DFT-r2SCAN run on Mn₅FeCo₄ (110) surface (P4/mmm, tetragonal), 5.9 Å thick finished: electronic DOS in a window of about ±0.2 eV centered on the Fermi energy = 0.567 states/eV per atom, spin polarization near the Fermi level = -22.18 %, maximum spin magnetic moment on a single atom = 3.768 Bohr magnetons
vdW-DF2 run on In₂MnNiO₆ (P2₁/c, monoclinic) finished: maximum spin magnetic moment on a single atom = 2.768 Bohr magnetons [experiment: ordered moment 3 μB (for Mn, 1.5 K, neutron powder diffraction)]